With DFT-PBE, we obtain for D03 TaW3 a V/N of 16 A^3/atom. With PBEsol+U, we obtain for MoWO6 (P4mm) a V/N of 14 A^3/atom. With DFT-PBEsol, we obtain for TiGa3O6 (R3) a V/N of 10 A^3/atom. Calculations on Al3As2P (I-4m2) with DFT (r2SCAN) yield a V/N of 22 A^3/atom. With PBEsol+D3(BJ), we obtain for In2AlGa3N6 (Cm) a V/N of 12 A^3/atom. In the lab, Pd (Fm-3m) shows a volume of 14.75 Å³/atom (diffraction). Calculations on Pd (Fm-3m) with EAM (force field) yield a V/N of 15 A^3/atom. With PET-MAD-S 1.6 (machine-learned potential), we obtain for Au3AsS3 (R3c) a V/N of 22 A^3/atom. With GFN1-xTB (tight binding), we obtain for MoTi3S8 (Cmmm) (remark: doubtful: it relaxed to a cell whose proportions differ from the given one's by over 8%) a V/N of 19 A^3/atom. As measured, Cu (Fm-3m) has a volume of 11.81 Å³/atom (diffraction). With DFT (LDA), we obtain for hcp copper (P63/mmc) a V/N of 11 A^3/atom. With DFT (r2SCAN), we obtain for CdHgBe2S4 (P3m1) a V/N of 20 A^3/atom. With EAM (force field), we obtain for Al12AgAu3 (Im-3m) a V/N of 17 A^3/atom. Calculations on Li2InGaSe4 (Pm) with DFT-PBE yield a V/N of 26 A^3/atom. With PET-OMat-S (machine-learned potential), we obtain for Pd2Au3 (C2/m) a V/N of 17 A^3/atom. With DFT-PBEsol, we obtain for InAlGa3N5 (P2/m) a V/N of 10 A^3/atom. Calculations on InAlPSb (P3m1) with PET-OMat-S (machine-learned potential) yield a V/N of 28 A^3/atom. With GFN1-xTB (tight binding), we obtain for Ga3InO6 (P1) a V/N of 13 A^3/atom. With PBE+D3(BJ), we obtain for NbMo2S6 (Cm) a V/N of 17 A^3/atom. Calculations on Fe2Pd3Pt3 (Fmm2) with EAM (force field) yield a V/N of 14 A^3/atom. With DFT-PBEsol, we obtain for L10 AgAu (P4/mmm) a V/N of 17 A^3/atom. With DFT-PBEsol, we obtain for Ta2Nb2CN3 (P3m1) a V/N of 11 A^3/atom. Experiment gives NbAs (I41md) a volume of 17.39 Å³/atom (diffraction). Calculations on niobium arsenide (I41md) with DFT-PBEsol yield a V/N of 17 A^3/atom. Calculations on yttrium nickel borocarbide (I4/mmm) with DFT-PBEsol yield a V/N of 11 A^3/atom. As measured, GaP (F-43m) has a volume of 20.24 Å³/atom (diffraction). With DFT (r2SCAN), we obtain for 3C-gallium phosphide a V/N of 21 A^3/atom. With DFT-PBE, we obtain for WMoAl6 (P-1) a V/N of 15 A^3/atom.